DFT results

Crystal & Space group & Functional & Result & measured \\
\hline
monoclinic Ni$_3$RhRu & No. 8 & r²SCAN & density 10.71 g/cm³; mean distance to the nearest neighbour 2.510 Å; lattice constant a 7.996 Å; lattice constant b 3.591 Å; lattice constant c 5.684 Å; β of the conventional cell 133.8 ° & - \\
monoclinic Bi$_3$Cd$_2$Ge$_2$P & No. 5 & GGA-PBEsol & density 6.976 g/cm³; mean distance to the nearest neighbour 2.551 Å; lattice constant a 13.46 Å; lattice constant b 6.441 Å; lattice constant c 6.241 Å; β of the conventional cell 115.2 ° & - \\
monoclinic Al$_3$InPSb$_3$ & No. 6 & r²SCAN & density 4.323 g/cm³; mean distance to the nearest neighbour 2.572 Å; lattice constant a 7.478 Å; lattice constant b 4.315 Å; lattice constant c 14.31 Å; β of the conventional cell 99.98 ° & - \\
orthorhombic C$_4$FeMn$_3$ & No. 25 & r²SCAN & density 5.587 g/cm³; mean distance to the nearest neighbour 1.962 Å; lattice constant a 3.412 Å; lattice constant b 3.969 Å; lattice constant c 5.898 Å; mean distance from C to its 2 nearest neighbours 1.964 Å & - \\
Cd4LaLi & Pmma & r²SCAN & density 7.129 g/cm³; mean distance to the nearest neighbour 2.825 Å; lattice constant a 8.444 Å; lattice constant b 4.290 Å; lattice constant c 7.658 Å; mean distance from Li to its 9 nearest neighbours 2.832 Å & - \\
V3BC & Cmcm & r²SCAN & density 5.805 g/cm³; mean distance to the nearest neighbour 2.019 Å; lattice constant a 2.946 Å; lattice constant b 9.368 Å; lattice constant c 7.284 Å; mean distance from C to its 6 nearest neighbours 2.003 Å & - \\
orthorhombic Bi$_4$La$_2$SbY$_3$ & No. 44 & r²SCAN & density 7.474 g/cm³; mean distance to the nearest neighbour 3.189 Å; lattice constant a 4.551 Å; lattice constant b 6.452 Å; lattice constant c 22.73 Å; mean distance from La to its 6 nearest neighbours 3.254 Å & - \\
spinel zinc aluminum selenide & - & GGA-PBEsol & density 4.917 g/cm³; mean distance to the nearest neighbour 2.476 Å; lattice constant a 10.55 Å; mean distance from Al to its 6 nearest neighbours 2.549 Å & density = 4.84 g/cm³ (spinel, high-pressure phase, made at 4.5 GPa and 400 C, X-ray density), a = 10.61 Å (diffraction) \\